Compound; Symmetry; Case; Theory; Atomic volume [Å3/atom]; expt.
rhombohedral ordered CdS₀.₅Se₀.₅; R3m; R3m order with 38% unlike pairs; Stillinger-Weber (force field); 26.2; -
orthorhombic ordered In₀.₅Al₀.₅As₀.₂₅P₀.₂₅Sb₀.₅; Pmm2; -3% uniaxial strain along [100]; DFT (PBE); 28.5; -
trigonal CuSbPCl; P3m1; -1.5% biaxial strain in the (0001) plane; PBE+D3(BJ); 20.0; -
orthorhombic MoCoB; Pnma; -1% biaxial strain in the (010) plane; DFT (PBE); 10.1; unstrained MoCoB (Pnma): volume 10.26 Å³/atom (diffraction)